Computed values

HfTaNi4Si4 [Cmmm]
functional: PBEsol
lowest Γ-point phonon frequency excluding acoustic modes (imaginary reported as negative): 94.70 cm^-1

montroydite (mercury oxide) [Pnma, no. 62]
functional: HSE06+D3
remark: doubtful: two programs disagree under rVV10
calculated electronic band gap: 2.6 eV
expt.: band gap = 2.2 eV (at an unstated temperature)

NiAs-type BeTe [P63/mmc]
functional: PET-OMat-S (machine-learned potential)
formation energy: 0.1 eV/atom

HgMnSeTe [P3m1, no. 156]
functional: HISS
remark: not the ground state
maximum atom-resolved spin moment: 4.622 Bohr magnetons